DFT results

compound, symmetry, case, method, remark, result, measured
cesium hexaiodotellurate (Cs2TeI6), Fm-3m, (210) slab, r²SCAN, perhaps lowered by a distortion, surface energy γ 0.11 J/m^2, -
CaMn2O4, P-6, "ion: Ca, by: vacancy, directions: 1", a learned potential (on structures that it relaxed and DFT didn't), here with no correction for the supercell's size, Ca vacancy migration barrier along the lowest-energy path (machine-learning potential) 0.00 eV, -
indium(III) phosphide (InP), P4_2/mnm, -, r2SCAN+rVV10, -, net magnetization 0.00 μ_B/atom, -
Ta2OsB2, Pmmn, (001) surface, RPBE, -, E_ads(N) from RPBE -0.37 eV; *SH adsorption energy ΔE from RPBE -2.15 eV; E_ads(N) − E_ads(SH) (RPBE) 1.77 eV, -
YPd4AuHg, Cmmm, -, r²SCAN, -, calculated density 12.39 g/cm3; E_hull (compound itself excluded from the hull) 60 meV/atom; atomisation energy per atom 4.04 eV atom⁻¹; total DOS at the Fermi energy 0.29 per eV per atom, -
MgZn2O3, P6_3mc, -, HSE, -, calculated VBM–CBM gap 3.14 eV, "MgZn2O3 (alloy, P63mc): band gap = 3.99 eV (film, optical transmission)"
Mg3RuO4, I-43m, gap: HSE06, the Bethe-Salpeter equation (on r2SCAN's bands), -, lowest singlet exciton binding energy from the Bethe–Salpeter equation 2.075 eV; energy of the first non-dark singlet exciton relative to the lowest singlet 9 meV; singlet–triplet energy gap ΔE_ST 531.7 meV, -
BSe, R3m, -, r2SCAN+rVV10, -, net magnetization 0.00 μ_B/atom, -